TiV2MoN4 (P-3m1), P-3m1 chemical order, 18% hetero-pairs
functional: GFN1-xTB (tight binding)
volume: 9 Å³/atom

CoAgCuAl (I-4m2)
functional: PET-OMat-S (machine-learned potential)
volume: 14 Å³/atom

YLuSi2O7 (C2), uniaxial strain ∥ [001]: -0.8%
functional: PBEsol
volume: 13 Å³/atom

beta-quartz GeO2 (P6222)
functional: CHGNet 0.3.0 (machine-learned potential)
volume: 17 Å³/atom
observed: GeO2 (P42/mnm): volume 9.26 Å³/atom (diffraction)

ScGe2TaO6 (Fm-3m), at 8 GPa
functional: PBE
volume: 12 Å³/atom

PtRuNi2Si4 (Pm), -0.8% biaxial strain in the (001) plane
functional: PBE
volume: 13 Å³/atom

SiGe7 (Amm2)
functional: r2SCAN
volume: 24 Å³/atom

LaGdB8C4 (I4/mmm)
functional: LDA
volume: 9 Å³/atom